DFT results

formula  space group  case  functional  remark  calculated band gap [eV]  observed
In2GaAlSb2AsP  Cm  -  vdW-DF  -  0.00  -
Ti2Pb  Cmcm  -  HISS  -  0.00  -
Ba2CdIn  Immm  -  HSE06  -  0.00  -
Mg5ZnTe2SSe3  P1  -  PBE0  -  3.83  -
ordered Cs0.75Rb0.25Br  Cmmm  +3% uniaxial deformation along [001], cell otherwise fixed  DD-RSH-CAM  -  7.55  -
YPt3P  I4mm  -  BEEF-vdW  -  0.00  -
In2GaAsSb2  P-4m2  -  B3PW91  doubtful: the run may have ended in a false, metastable or unconverged electronic or spin state  0.31  -
MgAgAs-type ScAuSn  -  pressure: 1.5 GPa  PBE0  -  1.00  -
C2HgN2S2  P21/c  fixed C2HgN2Se2 cell  GW (G0W0@HSE06)  -  5.38  -
CaZn4S4Se  R3m  -  DD-RSH-CAM  -  3.19  -
Ag2HgGeTe4  I-42m  -  N12  -  0.00  -
Ga2AlNP2  I-4m2  under uniaxial strain of -3% in the [001] direction  r²SCAN+rVV10  -  1.29  -
K2MgGeO4  I-4  -  DSH  -  7.83  -
CdZn3Se2Te2  Cm  +3.6% (001) biaxial strain  HSE06  -  1.29  -
Xe (xenon)  P63/mmc  pressure: 3 GPa  LDA  -  5.93  Xe (solid, Fm-3m) at ambient pressure: band gap 9.27 eV
27R-carborundum  R3m  under uniaxial strain of -1.5% in the [1-100] direction  GGA-PBEsol  -  1.69  unstrained SiC (phase not stated): band gap 3.2 eV
zinc blende Si0.5Ge0.5  -  -  HSE12s  -  1.06  Si0.5Ge0.5 (alloy, amorphous): optical gap 1.43 eV (film, hydrogenated a-Si,Ge:H, about 50 at.% Ge, magnetron sputtered, Tauc plot)
half-Heusler TiIrSb  -  -  HSE06  -  1.75  optical gap 2.4 eV (diffuse reflectance)
Nb4Rh4Sn3Sb  P-43m  -  HSE03  -  0.00  -
SnGeC  F222  -  HSE06  -  0.00  -
GeIn2Te4  R-3m  on the lattice of GeBi2Te4  HSE06  -  0.00  -
YGa4N5  I4/m  fixed ScGa4N5 cell  LDA  -  1.08  -
TiClI3  P63mc  -  r²SCANh  -  2.81  -
Cs3AsO4 (cesium orthoarsenate)  P63  fixed Tl3AsO4 cell  DD-PBE0+SOC  -  6.10  -
NbTa2C3  C2/m  -  GGA-PBEsol  -  0.00  -
ZnAl2SeTe3  P1  -  r²SCAN  -  2.07  -
BaMg  P4/mmm  -  AM05  -  0.00  -
K2HgTe  Fm-3m  -  GGA-PBEsol  -  1.75  -
Li2AuH5  I4mm  -  HSE06  -  0.90  -
Nb4S5Se3  Cm  -  HSE06+D3(BJ)  -  0.00  -
MgHfRuAu  F-43m  on the lattice of MgHfRuRh  r²SCAN  -  0.00  -
TlInSeBr6  I-4  -  HSE06  -  2.21  -